When Sc<sub>2</sub>MnFeCoAl (P2<sub>1</sub>/m, monoclinic) (superlattice period 1 + 1) is calculated with rMS-RPBEl (remark: doubtful: it includes the strain energy of another functional's geometry), the formation energy is -0.26 eV atom⁻¹.
We ran RPA@r2SCAN on Hf<sub>2</sub>TiN (Cmmm, orthorhombic) and found that its formation energy is -0.81 eV atom⁻¹.
We ran r2SCAN+rVV10 on ZrMnCoPb (F-43m, cubic) (remark: not the ground state; doubtful: the cells may be in different spin or electronic states, so their differences needn't come from the stated change) and found that its formation energy is 0.01 eV atom⁻¹.
We ran SevenNet-l3i5 (machine-learned potential) on Co₄CuMnSn₂ (P4/mmm, no. 123) ((1,1) superlattice) and found that its formation energy is 0.03 eV atom⁻¹.
We ran GGA-PBEsol on AlB2-type hafnium diboride (P6/mmm, hexagonal) and found that its formation energy is -1.08 eV atom⁻¹. Experiment gives it a formation enthalpy of -335.98 kJ/mol (AlB2 type, 298 K).
We ran WC on TiVB<sub>2</sub> (Pmc2<sub>1</sub>, orthorhombic) (superlattice period 2 + 2) (remark: doubtful: it includes the strain energy of another functional's geometry) and found that its formation energy is -0.87 eV atom⁻¹.
We ran RPA@r2SCAN on 3R-MoSe2 (R3m) and found that its formation energy is -0.74 eV atom⁻¹. When MoSe2 (P63/mmc) is measured, the formation enthalpy is -234.2 kJ/mol (powder, 298.15 K, fluorine-combustion calorimetry).
When MoPdCoNiGe₂ (P4mm) ((1,1) superlattice) is calculated with PET-OMat-S (machine-learned potential), the formation energy is -0.18 eV atom⁻¹.
When VCoSiGe (Pmm2, orthorhombic) (superlattice period 1 + 1) is calculated with GGA-PBEsol, the formation energy is -0.36 eV atom⁻¹.
We ran r2SCAN meta-GGA on Ni2CuAuSn8 (P4/mmm) (1 + 1 superlattice) and found that its formation energy is -0.04 eV atom⁻¹.
We ran PET-MAD-S 1.6 (machine-learned potential) on Cd<sub>3</sub>S<sub>2</sub>Se (Cc, monoclinic) and found that its formation energy is -0.80 eV atom⁻¹.
When Heusler Co<sub>2</sub>MnSi (Fm-3m, cubic) is calculated with PET-OMat-S (machine-learned potential), the formation energy is -0.45 eV atom⁻¹. Experiment gives Co2MnSi (Fm-3m) a formation enthalpy of -169.6 kJ/mol, or -0.4394 eV/atom (powder, 298 K, high-temperature direct synthesis calorimetry).